Simulation summary

According to r²SCAN, Lu6Ni2Pd [Immm] has a mean atomic volume of 21.9 Å³ per atom.
At the GGA-PBE level, KBa2MnTe4Br [I4/mcm, tetragonal] shows a mean atomic volume of 37.7 Å³ per atom.
According to GGA-PBE, LiReO4 [R-3m, rhombohedral] has a mean atomic volume of 22.6 Å³ per atom. Measurements on LiReO4 (P-1) find a volume of 14.47 Å³/atom (diffraction).
According to r²SCAN, MgTaIrPt [Cm, monoclinic] has a mean atomic volume of 16.4 Å³ per atom.
At the r2SCAN+U level, Mg2FeTaO6 [R3] shows a mean atomic volume of 10.6 Å³ per atom.
At the r²SCAN level, NaSe [Amm2] shows a mean atomic volume of 26.0 Å³ per atom.
According to r2SCAN+D4, Nb2Te2ICl5 [P2] has a mean atomic volume of 29.8 Å³ per atom.
According to r²SCAN, Hf2TcOs [Fm-3m, cubic] has a mean atomic volume of 17.0 Å³ per atom.
According to r²SCAN, V2GaC [P63/mmc, hexagonal] has a mean atomic volume of 11.8 Å³ per atom.
According to r²SCAN, CaPtSiH [P4/nmm, tetragonal] has a mean atomic volume of 16.1 Å³ per atom.
According to r²SCAN, cubic GaV4S8 has a mean atomic volume of 17.6 Å³ per atom. Measurements on it find a volume of 17.34 Å³/atom (diffraction).
According to r2SCAN+U, CoFe4AlO8 [C2/m, monoclinic] has a mean atomic volume of 10.4 Å³ per atom.
At the r²SCAN level, Zr4RuB2As [I4/mcm, tetragonal] shows a mean atomic volume of 15.8 Å³ per atom.
At the r²SCAN level, CdZnTe2 [I-42d, tetragonal] shows a mean atomic volume of 31.9 Å³ per atom.
According to HSE, SrGeO3 [Pm-3m, cubic] has a mean atomic volume of 10.9 Å³ per atom. In the lab, SrGeO3 (C2/c) shows a volume of 15.91 Å³/atom (293 K, diffraction).
According to r²SCAN, AgBiSe2 [Fd-3m, cubic] has a mean atomic volume of 24.9 Å³ per atom. Experimentally, AgBiSe2 (R-3m) has a volume of 24.77 Å³/atom (diffraction).